Calculated properties

With r²SCAN+rVV10, we obtain for rhombohedral CdGe$_3$Se$_4$ (No. 160) a cell volume per atom of 23.1 Å3/atom.
Calculations on orthorhombic Y$_2$AcS$_4$ (No. 63) with DFT (r2SCAN) yield a cell volume per atom of 24.8 Å3/atom.
With DFT (r2SCAN), we obtain for rhombohedral KNaBa$_3$Al$_6$O$_{12}$ (No. 166) a cell volume per atom of 19.7 Å3/atom.
With DFT (r2SCAN), we obtain for rhombohedral Ti$_3$V$_2$Ru$_2$ (No. 166) a cell volume per atom of 14.5 Å3/atom.
Calculations on Gd3LuTi4O14 (C2) with DFT (r2SCAN) yield a cell volume per atom of 11.9 Å3/atom.
Calculations on orthorhombic PdBe (No. 62) with DFT (r2SCAN) yield a cell volume per atom of 11.2 Å3/atom. In experiments on PdBe (Pm-3m), the volume is 11.13 Å³/atom (diffraction).
Calculations on triclinic CaMgMo$_6$Se$_8$ (No. 2) with DFT (r2SCAN) yield a cell volume per atom of 21.8 Å3/atom.
With hybrid DFT (HSE06), we obtain for hexagonal ordered BeSe$_{0.5}$S$_{0.5}$ (No. 186) a cell volume per atom of 15.7 Å3/atom.
Calculations on orthorhombic BeAlVO$_4$ (No. 62) with DFT (r2SCAN) yield a cell volume per atom of 8.8 Å3/atom.
Calculations on orthorhombic Ta$_3$SnB (No. 63) with DFT (r2SCAN) yield a cell volume per atom of 16.2 Å3/atom.
With DFT (r2SCAN), we obtain for tetragonal iron palladium (No. 129) a cell volume per atom of 13.7 Å3/atom.
Calculations on monoclinic HfVS$_4$ (No. 10) with r²SCAN+rVV10 yield a cell volume per atom of 20.0 Å3/atom.
Calculations on rhombohedral ordered Ga$_{1.125}$Al$_{0.875}$O$_3$ (No. 146) with DFT (r2SCAN) yield a cell volume per atom of 9.1 Å3/atom.
Calculations on KNi2TiO3(AsO4) (R-3) with r²SCAN+U yield a cell volume per atom of 12.8 Å3/atom.
With r²SCAN+rVV10, we obtain for rhombohedral ordered CdTe$_{0.75}$S$_{0.25}$ (No. 160) a cell volume per atom of 32.0 Å3/atom.
With DFT (r2SCAN), we obtain for SrHf12C3N12 (C2/m) a cell volume per atom of 13.8 Å3/atom.